Ge substituting for Sc (3-fold site) in a sheet of Sc2SeTe2 (25% Ge) was studied in r2SCAN+rVV10, where its theoretical widest band gap in the vicinity of the Fermi level equals 0.452 eV and its theoretical electronic gap between occupied and empty levels equals 0.000 eV.
V_N× (site 1 of 3) in ordered In0.4Al0.6N [No. 166] (40-atom cell) was studied in r2SCAN+D4, where its theoretical widest band gap in the vicinity of the Fermi level equals 1.724 eV and its theoretical electronic gap between occupied and empty levels equals 0.000 eV.
Within HSE06@PBE, CdSTe2Zn2 [No. 8] is found to have a theoretical widest band gap in the vicinity of the Fermi level of 1.457 eV and a theoretical electronic gap between occupied and empty levels of 1.457 eV.
Within LDA, V_La× in hexagonal lanthanum oxysulfide (30-atom cell) (remark: doubtful: the moment doesn't fit the electron count, so bands are partly filled on this k-mesh) is found to have a theoretical widest band gap in the vicinity of the Fermi level of 2.867 eV and a theoretical electronic gap between occupied and empty levels of 0.000 eV.
Within PBE0, a neutral H interstitial in Rb2MnS2 [Ibam] (30-atom cell) (remark: not the ground state) is found to have a theoretical widest band gap in the vicinity of the Fermi level of 2.893 eV, a theoretical electronic gap between occupied and empty levels of 2.893 eV, a total magnetization of the cell of 29 μ_B and a max. atomic spin moment m_s of 4.307 μ_B.
ordered Hg0.5Cd0.5S [No. 8] was studied in HSE06, where its theoretical widest band gap in the vicinity of the Fermi level equals 1.268 eV and its theoretical electronic gap between occupied and empty levels equals 1.268 eV.
As measured, Mg0.5Zn0.5O (alloy) has a band gap of 4.5 eV (film, metastable solid solution). Within HSE06@PBE, a neutral Mg-on-Zn antisite in MgZnO2 [R-3m] (64-atom cell) is found to have a theoretical widest band gap in the vicinity of the Fermi level of 4.726 eV and a theoretical electronic gap between occupied and empty levels of 4.726 eV.
A neutral Si-on-Ge antisite in Sn2GeSi [R3m] (28-atom cell) was studied in HSE06, where its theoretical widest band gap in the vicinity of the Fermi level equals 0.439 eV and its theoretical electronic gap between occupied and empty levels equals 0.439 eV.
Within HSE06, a two-dimensional crystal of CO2Si2 is found to have a theoretical widest band gap in the vicinity of the Fermi level of 4.053 eV and a theoretical electronic gap between occupied and empty levels of 4.053 eV.
Experiment gives undoped CdAl2S4 (I-4) a band gap of 3.82 eV (single crystal, 295 K, transmittance and reflectance). Si substituting for Al (site 1 of 2) in defect chalcopyrite CdAl2S4 [I-4] (25% Si) was studied in MS2, where its theoretical widest band gap in the vicinity of the Fermi level equals 2.663 eV and its theoretical electronic gap between occupied and empty levels equals 0.000 eV.
Within PBE0@PBE, a neutral Sn-on-Si antisite in SnSiO4 [P-421m] (24-atom cell) is found to have a theoretical widest band gap in the vicinity of the Fermi level of 5.015 eV and a theoretical electronic gap between occupied and empty levels of 5.015 eV.
V_S× in a sheet of tungsten disulphide (WS2) (36-atom cell) was studied in HSE06, where its theoretical widest band gap in the vicinity of the Fermi level equals 2.004 eV and its theoretical electronic gap between occupied and empty levels equals 2.004 eV.
Experimentally, undoped AgInO2 (α, delafossite, R-3m) has a band gap of 1.92 eV. Within PBE, Ag_In× in delafossite silver indium oxide [No. 166] (28-atom cell) is found to have a theoretical widest band gap in the vicinity of the Fermi level of 0.292 eV and a theoretical electronic gap between occupied and empty levels of 0.292 eV.
V_O× (6-fold site) in barium lead zirconium oxide (BaPbZr2O6) [No. 38] (30-atom cell) was studied in HSE06@PBE, where its theoretical widest band gap in the vicinity of the Fermi level equals 3.727 eV.
As measured, undoped GeO2 (amorphous) has an optical gap of 5.63 eV. V_O× in CaCl2-type germania (under -1% of biaxial strain in the (100) plane, 24-atom cell) was studied in r2SCAN+rVV10, where its theoretical widest band gap in the vicinity of the Fermi level equals 1.844 eV and its theoretical electronic gap between occupied and empty levels equals 1.844 eV.
Within optB86b-vdW, V_O× (next to 1 Si) in GeMg4O8Si [No. 82] (28-atom cell) is found to have a theoretical widest band gap in the vicinity of the Fermi level of 2.691 eV and a theoretical electronic gap between occupied and empty levels of 2.691 eV.
Measurements on undoped InP (F-43m) find a band gap of 1.35 eV (300 K). Sb substituting for P in zinc-blende InP [F-43m] (1 in 16) was studied in HSE06@PBE, where its theoretical widest band gap in the vicinity of the Fermi level equals 0.930 eV and its theoretical electronic gap between occupied and empty levels equals 0.930 eV.
Within HSE06, Al_Ge in GeO8SiSn2 [No. 3] (1 in 4) is found to have a theoretical widest band gap in the vicinity of the Fermi level of 3.497 eV, a theoretical electronic gap between occupied and empty levels of 0.280 eV, a total magnetization of the cell of 1 μ_B and a max. atomic spin moment m_s of 0.218 μ_B.
ordered In0.2Al0.8Sb [No. 8] was studied in PBE, where its theoretical widest band gap in the vicinity of the Fermi level equals 0.862 eV and its theoretical electronic gap between occupied and empty levels equals 0.862 eV.
Within HSE06@PBE, Hf_Zr (next to 4 S and 4 Se) in a sheet of S2SeZr (1 in 8) is found to have a theoretical widest band gap in the vicinity of the Fermi level of 1.894 eV and a theoretical electronic gap between occupied and empty levels of 1.894 eV.
Measurements on unstrained BaTiO3 (P4mm) find a band gap of 3.55 eV (polycrystal, optical band gap). Within r²SCAN, BaTiO3 [Cmm2] (under +2.4% of biaxial strain in the (110) plane) is found to have a theoretical widest band gap in the vicinity of the Fermi level of 2.143 eV and a theoretical electronic gap between occupied and empty levels of 2.143 eV.
P substituting for Se (site 2 of 2) in Cd3Se2Te [P3m1] (12.5% P) was studied in r2SCAN+D3(BJ), where its theoretical widest band gap in the vicinity of the Fermi level equals 0.821 eV and its theoretical electronic gap between occupied and empty levels equals 0.000 eV.
Measurements on undoped InSe (P-6m2) find a band gap of 1.31 eV (4 K, near-band-edge photoluminescence peak). Within PBE0@PBE, V_Se× (site 1 of 2) in ε-indium monoselenide (32-atom cell) is found to have a theoretical widest band gap in the vicinity of the Fermi level of 1.381 eV and a theoretical electronic gap between occupied and empty levels of 1.381 eV.
Within HSE06@PBE, InAl3Sb4 [Amm2] is found to have a theoretical widest band gap in the vicinity of the Fermi level of 1.441 eV and a theoretical electronic gap between occupied and empty levels of 1.441 eV.
Within PBE+D3(BJ), Cl_Se in ordered GaSe0.25S0.75 [No. 156] (1 in 4) is found to have a theoretical widest band gap in the vicinity of the Fermi level of 0.904 eV and a theoretical electronic gap between occupied and empty levels of 0.000 eV.
Experimentally, undoped SiO2 (hexagonal, P3121) has a band gap of 8.9 eV (direct). Within LAK, Ga substituting for Si in α-quartz SiO2 [P3221] (16.7% Ga) is found to have a theoretical widest band gap in the vicinity of the Fermi level of 5.563 eV and a theoretical electronic gap between occupied and empty levels of 0.063 eV.
Within TPSS, Si substituting for B (site 2 of 4) in AlB4N5 [R3m] (6.25% Si) is found to have a theoretical widest band gap in the vicinity of the Fermi level of 2.512 eV and a theoretical electronic gap between occupied and empty levels of 0.000 eV.
A neutral O vacancy (next to 1 Hf and 2 Sn) in HfSnO4 [Cmmm] (24-atom cell) was studied in PBEsol, where its theoretical widest band gap in the vicinity of the Fermi level equals 1.005 eV and its theoretical electronic gap between occupied and empty levels equals 1.005 eV.
Within HSE06@PBE, a neutral O interstitial in MgCdZn4O6 [Cm] (24-atom cell) is found to have a theoretical widest band gap in the vicinity of the Fermi level of 2.611 eV and a theoretical electronic gap between occupied and empty levels of 2.611 eV.
Within r2SCAN0, V_Se× in Ga4S2SeTe [No. 156] (32-atom cell) is found to have a theoretical widest band gap in the vicinity of the Fermi level of 1.074 eV and a theoretical electronic gap between occupied and empty levels of 1.074 eV.
Within RPBE, ordered MoS1.5Te0.5 [No. 156] is found to have a theoretical widest band gap in the vicinity of the Fermi level of 0.274 eV and a theoretical electronic gap between occupied and empty levels of 0.274 eV.
Within HSE06, Cd3S2Se [No. 156] is found to have a theoretical widest band gap in the vicinity of the Fermi level of 1.627 eV and a theoretical electronic gap between occupied and empty levels of 1.627 eV.